Simulation summary

With DFT (PBE), we obtain for SnZr₂SrBa₂O₉ (P3m1) (+2% equibiaxial strain in (0001)) a strain normal to the (0001) plane of -1.340 %.

Calculations on ScGdTe₂ (R-3m) (under uniaxial strain of +0.8% in the [1-100] direction) with DFT (r2SCAN) yield a net magnetic moment of 1.74 μB/atom.

Calculations on Cu (Fm-3m) with DFT (r2SCAN) yield a bulk modulus of 164 GPa. As measured, it has a bulk modulus of 137.1 GPa (300 K, ultrasonic pulse-echo).

Calculations on magnesium metaniobate (P4₂/mnm) with DFT (PBE) yield a lattice constant a of 4.771 Å, a lattice constant c of 9.218 Å, a density of 4.845 g/cm³ and a mean distance to the nearest neighbour of 2.000 Å. When MgNb2O6 (magnocolumbite, Pbcn) is measured, the density is 4.99 g/cm³.

With DFT (PBEsol), we obtain for GaInP₂ (Pmn2₁) a longest distance from Ga to its first shell of neighbours of 2.397 Å.

With rigid-ion Morse (force field), we obtain for CoMgO₂ (R-3m) a lowest optical phonon at the zone centre (negative if imaginary) of 186.4 cm⁻¹.

Calculations on antifluorite dilithium telluride (-4.5% strain along [001], no Poisson relaxation) with HSE06@PBE yield a computed band gap of 2.82 eV.

With DFT (PBE), we obtain for AlB5N6 (P3m1) (-1% uniaxial strain along [1-100]) a mean transverse strain of 0.128 %.

Calculations on B2 RuAl (Pm-3m) (+2.4% biaxial strain in the (001) plane) with DFT (r2SCAN) yield a density of states within about 0.2 eV of the Fermi level of 0.765 states/eV per atom, a mean Fermi velocity of 5.680 10⁵ m/s, an energy relative to the unstrained cell of 15.97 meV/atom and a mean in-plane stress, positive in tension of 8.099 GPa.

Calculations on MoWSTe₃ (Pmc2₁) (+3% equibiaxial strain in (001)) with vdW-DF-cx yield a computed band gap of 0.32 eV.

With DFT (r2SCAN), we obtain for NiAs-type MnSe (P63/mmc) (+1% uniaxial strain along [1-100]) a largest spin moment on one atom of 4.324 μB, an energy relative to the unstrained cell of 0.544 meV/atom and a uniaxial stress, positive in tension of 0.890 GPa.

Calculations on Nb7Mn3Si8 (Cmmm) with DFT (PBE) yield a lattice constant a of 9.347 Å, a lattice constant b of 16.16 Å and a lattice constant c of 3.592 Å.

With revPBE, we obtain for ruthenium monosilicide (F-43m) a computed band gap of 0.29 eV. In experiments on RuSi (P213), the band gap is 0.31 eV (activated resistivity).

Calculations on L10 FePd (P4/mmm) (at 1.5 GPa) with DFT (PBEsol) yield a density of states within about 0.2 eV of the Fermi level of 0.624 states/eV per atom, a mean Fermi velocity of 4.814 10⁵ m/s, a spin polarisation near the Fermi level of -56.72 % and a largest spin moment on one atom of 2.914 μB. Experimentally, FePd (P4/mmm) at ambient pressure has an ordered moment of 3.01 μB (for Fe, extrapolated from room temperature to 0 K, by neutron diffraction).

With DFT (PBE), we obtain for NiCoSrBaO₅ (Pmmm) (-3% equibiaxial strain in (100)) a net magnetic moment of 0.44 μB/atom.

Calculations on Co3InSnS2 (R-3m) (+1.5% biaxial strain in the (11-20) plane) with hybrid DFT (HSE06) yield a computed band gap of 0.95 eV.